Calculated properties

the Hubbard-I limit (on PBEsol, with multiplets scaled to measurement) gives HfPr2As2F4 [P-3m1] a f-ion valence in the Hubbard-I approximation of 3 and a valence-band-to-f charge-transfer energy in the Hubbard-I approximation of 4.3 eV.
the Hubbard-I limit (on PBEsol, with multiplets scaled to measurement) gives the thulium bismuth oxide TmBiO3 [R-3] a f-ion valence in the Hubbard-I approximation of 3 and a valence-band-to-f charge-transfer energy in the Hubbard-I approximation of 4.8 eV.
the Hubbard-I limit (on PBEsol, with multiplets scaled to measurement) gives the neodymium titanium niobium oxide NdTiNbO6 [P3] a f-ion valence in the Hubbard-I approximation of 3 and a valence-band-to-f charge-transfer energy in the Hubbard-I approximation of 5.4 eV.